Calculated properties

Crystal; Space group; Case; Theory; Remark; Highest zone-center phonon [cm⁻¹]; lab value
full-Heusler HfCo2Ga; -; -; PBEsol; without LO-TO splitting; 218; -
YSc4InN6; P-3m1, No. 164; -; LDA; without LO-TO splitting; 634; -
rhombohedral aluminum carbide; -; -; PBEsol; without LO-TO splitting; 858; highest zone-centre phonon 864 cm⁻¹ (the highest of six Raman-active modes, at room temperature, by Raman spectroscopy, on a powder)
boron phosphide; P42/mnm, No. 136; -; PBEsol; without LO-TO splitting; 859; BP (zinc blende, F-43m): highest zone-centre phonon 794 cm⁻¹ (300 K, Raman scattering)
scheelite-type yttrium orthovanadate; -; +2% uniaxial strain along [001]; PBEsol; without LO-TO splitting; 831; unstrained YVO4 (I41/a): highest zone-centre phonon 829.4 cm⁻¹ (Raman scattering)
Sr2CdSb2; Cmc21; -1% uniaxial strain along [001]; HSE06; without LO-TO splitting; 154; -
InAl3P2SbAs; Amm2, No. 38; at 3 GPa; PET-MAD-S 1.6 (machine-learned potential); without LO-TO splitting; 413; -
Y3ScO6; R-3, No. 148; +1% uniaxial strain along [11-20]; r²SCAN; without LO-TO splitting; 631; -
Cd4LaY; F-43m, No. 216; on the lattice of Mg4LaY; PBEsol; without LO-TO splitting; 150; -
CaLaRu2Sn2; P4mm; -; LDA; without LO-TO splitting; 225; -
ZrCo2Zn; I4/mmm; on the lattice of VCo2Zn; PET-OMat-S (machine-learned potential); without LO-TO splitting; 293; -
Pt3SeS3Te2; P3m1, No. 156; -2.4% biaxial strain in the (0001) plane; rVV10; without LO-TO splitting; 297; -
W10AgAu; C2/m, No. 12; on the lattice of Ta10AgAu; r²SCAN; without LO-TO splitting; 175; -
AgAuSn2; P4/mmm; -; LDA; without LO-TO splitting; 119; -
TiHfSSe3; P3m1, No. 156; at 0.5 GPa; r2SCAN+rVV10; without LO-TO splitting; 325; -
In2AlGaTe4; I-42m, No. 121; -; MACE-MPA-0 (machine-learned potential); without LO-TO splitting; 291; -
SrMoF6; R-3, No. 148; -; HSE06; without LO-TO splitting; 645; -
KRbTl2O2; Cm, No. 8; -2.4% biaxial strain in the (010) plane, other dimensions held; r2SCAN+D3(BJ); without LO-TO splitting; 388; -
zinc telluride; P6422, No. 181; +2.25% uniaxial strain along [0001], other dimensions held; PBEsol; without LO-TO splitting; 188; unstrained ZnTe (zinc blende, F-43m): highest zone-centre phonon 177 cm⁻¹ (single crystal, 300 K, off-resonance Raman)
Ga2SbBi; P-4m2; -; r²SCAN; without LO-TO splitting; 206; -
ordered Nb0.5Ta0.5Mo2; Cmmm, No. 65; -; HSE06; without LO-TO splitting; 290; -
InTiZnGa; Pmmm, No. 47; -; PBEsol; without LO-TO splitting; 253; -
L12 Pt3Ge; -; -; PET-OMat-S (machine-learned potential); without LO-TO splitting; 172; -
CsInTe2; I-4m2, No. 119; -; PBEsol; without LO-TO splitting; 180; -